First-principles data

As measured, Ag3VO4 (C2/c) has a = 10.176, b = 4.978, c = 10.214 Å (single crystal, 100 K, single-crystal X-ray diffraction, on the paper's own axes). According to BLYP, monoclinic silver orthovanadate has a lattice constant a of 11.277 Å, a lattice parameter b of 5.211 Å, a unit-cell edge length c of 10.410 Å and a crystallographic angle β of 118.58 degrees. As measured, Sr4V2O4(Se2O5)(SeO3)4 (Fdd2) has a = 12.158, b = 25.161 Å (single crystal, 296 K, single-crystal X-ray diffraction, on the paper's own axes). At the r2SCANh level, Sr4V2O4(Se2O5)(SeO3)4 (No. 43) shows a lattice constant a of 12.123 Å, a lattice parameter b of 25.329 Å and a unit-cell edge length c of 12.870 Å. Experimentally, BaCuSF (P4/nmm) has a = 4.123, c = 9.033 Å. At the rev-vdW-DF2 level, barium copper sulfide fluoride (BaCuSF) (No. 129) shows a lattice constant a of 4.092 Å and a unit-cell edge length c of 8.999 Å. In experiments on ScAu2 (I4/mmm), a = 3.508, c = 8.725 Å (MoSi2 type). According to revPBE+D3, ScAu2 (No. 139) has a lattice constant a of 3.488 Å and a unit-cell edge length c of 8.697 Å. When BaTiO3 (Pm-3m) is measured, a = 4.01 Å (cubic perovskite). At the revPBE+D3 level, cubic BaTiO3 (Pm-3m) shows a lattice constant a of 3.994 Å. Experiment gives LaAuSb2 (P4/nmm) a = 4.434, c = 10.472 Å (tetragonal ZrCuSi2 type, powder XRD). At the AM05 level, LaAuSb2 (P4/nmm) shows a lattice constant a of 4.421 Å and a unit-cell edge length c of 10.344 Å. As measured, Cd2GeO4 (Pnma) has a = 11.12, b = 6.57, c = 5.19 Å (diffraction, on the paper's own axes). At the optB88-vdW level, olivine cadmium orthogermanate shows a lattice constant a of 11.239 Å, a lattice parameter b of 6.643 Å and a unit-cell edge length c of 5.265 Å. When RuIn3 (P42/mnm) is measured, a = 7.003, c = 7.247 Å (diffraction). According to r²SCAN, RuIn3 (No. 136) has a lattice constant a of 7.023 Å and a unit-cell edge length c of 7.298 Å.